First-principles data

Formula; Space group; System; Method; Remark; Result; measured
Fe5Al3B2; P4/mbm; (110) surface; DFT (r2SCAN); -; surface energy γ 2.00 J/m2; -
CoSr4SbO8; Cmmm, orthorhombic; -; DFT (r2SCAN); -; "largest local moment 2.91 Bohr magnetons; μ_0M_s 0.00 T; energy gain of the FM state over the most stable alternative spin configuration -26 meV per magnetic atom"; -
CrZnF5(1 0 -2) surface; C2/c, monoclinic; -; r2SCAN+U; -; surface energy γ 0.62 J/m2; -
ZnTiHfN(0 1 0) surface; Cmcm, orthorhombic; -; DFT (r2SCAN); -; surface energy γ 1.73 J/m2; -
Rh7Tb4Sb6; Im-3m, cubic; -; DFT (r2SCAN); 4f levels left out; computed VBM–CBM gap 0.00 eV; -
AgLi2F3; P-3m1, trigonal; -; r2SCAN+rVV10; -; computed VBM–CBM gap 2.60 eV; -
Zr3S4; Amm2, orthorhombic; -; DFT (r2SCAN); -; E_f -1.83 eV per atom; -
ordered In0.5Al0.5N; Pna21, orthorhombic; -; DFT (r2SCAN); -; "theoretical density 5.54 g/cc; ΔE vs. competing phases 14 meV per atom; cohesive energy 4.74 eV per atom"; -
Sc4SeS3; Cmmm; -; DFT (r2SCAN); -; "shear modulus of elasticity 56 GPa; Young's modulus E 141 GPa"; -
Pt2MnCa2; Immm, orthorhombic; -; DFT (r2SCAN); -; K0 83 GPa; -
SnInF3(1 0 -1) surface; Cm, monoclinic; -; r2SCAN+rVV10; perhaps lowered by a distortion; surface energy γ 0.29 J/m2; -
MnK6S4(0001) surface; P63mc, hexagonal; -; DFT (r2SCAN); -; surface energy γ 0.39 J/m2; -
hematite (Fe2O3); -; double counting: following, bands: pbesol, kelvin: 600; PBEsol+DMFT at 600 K; -; relative DMFT spectral weight of the magnetic ions at the poorer gap edge (taken as 0 for no gap or a gap set by a wide band) 49 %; -
Ta2ZnSr3O9; P-3m1, trigonal; -; DFT (r2SCAN); -; volume per atom 12.9 Å³ per atom; -
orthorhombic CoMnSi; Pnma, orthorhombic; -; DFT (r2SCAN); -; "shear modulus of elasticity 93 GPa; Young's modulus E 236 GPa"; -
KLi2As; Pmmn; -; hybrid DFT (HSE06); -; "computed direct gap Eg^dir 1.37 eV; computed band gap with SOC 1.36 eV"; -
SnCdCs2Te4; I-42m, tetragonal; -; GW (G₀W₀@r2SCAN); -; computed VBM–CBM gap 2.10 eV; -
CoV3O8; Iba2; -; r2SCAN+U; the magnetic order is undecided; net spin moment 0.00 μ_B/atom; -
GaSI; Pnnm; -; optB86b-vdW; -; E_f -0.56 eV per atom; -
MoHf2O6; P-1, triclinic; -; PBEsol+DMFT at 600 K; -; relative DMFT spectral weight of the magnetic ions at the poorer gap edge (taken as 0 for no gap or a gap set by a wide band) 76 %; -
TiSn2O6; P42/mnm; -; hybrid DFT (HSE06); -; computed direct gap Eg^dir 3.54 eV; -
BaSi6N8; Imm2, orthorhombic; -; r2SCAN+rVV10; -; "theoretical density 3.88 g/cc; ΔE vs. competing phases -16 meV per atom; cohesive energy 6.01 eV per atom"; -
matlockite-type BaBrF; P4/nmm; -; hybrid DFT (HSE06); -; computed direct gap Eg^dir 6.06 eV; band gap = 8.3 eV (excitation spectrum threshold)
Ba3Sn4P6; P21/m; -; DD-r2SCANH with spin-orbit coupling; -; computed VBM–CBM gap 1.44 eV; -